DFT results

titanium(III) oxide chloride (space group Pmmn, orthorhombic) by rev-vdW-DF2 => formation enthalpy -2.50 eV per atom; vs experiment: formation enthalpy -761.5 kJ/mol (FeOCl type, 298 K)
K2O2 (space group Cmce) by r2SCANh => formation enthalpy -1.16 eV per atom; vs experiment: formation enthalpy -494.1 kJ/mol, or -1.28 eV/atom (298.15 K)
tantalum nickel sulfide (space group Cmcm, orthorhombic) by r2SCAN+D4 => formation enthalpy -1.07 eV per atom
CsBiGeS4 (space group P21/c) by vdW-DF2 => formation enthalpy -0.72 eV per atom
calcium tantalum oxynitride (space group Pmc21, orthorhombic) by BLYP => formation enthalpy -2.52 eV per atom
CoPt3 (space group Pm-3m) by GGA-PBE => formation enthalpy -0.06 eV per atom
NiAs-type SnPt (space group P63/mmc, hexagonal) by r2SCAN+D4 => formation enthalpy -0.61 eV per atom; vs experiment: formation enthalpy -117 kJ/mol, or -0.607 eV per atom (give or take 0.022, at 298 K, by direct calorimetry)
Cs2AgBiBr6 (space group Fm-3m) by GGA-PBEsol => formation enthalpy -1.12 eV per atom
gallium(III) phosphide by r2SCANh => formation enthalpy -0.55 eV per atom; vs experiment: formation enthalpy -102 kJ/mol (cubic)
disodium hexatitanate (space group C2/m, monoclinic) by r2SCAN meta-GGA => formation enthalpy -3.17 eV per atom; vs experiment: formation enthalpy -6320 kJ/mol (powder, 298.15 K, hydrofluoric acid solution calorimetry)
catangasite (Ca3Ga3TaSi2O14) by r2SCAN, corrected for spin-orbit coupling => formation enthalpy -2.91 eV per atom
LaPt (space group Cmcm) by revTPSS => formation enthalpy -1.02 eV per atom; vs experiment: formation enthalpy -199 kJ/mol (298 K, high temperature calorimetry)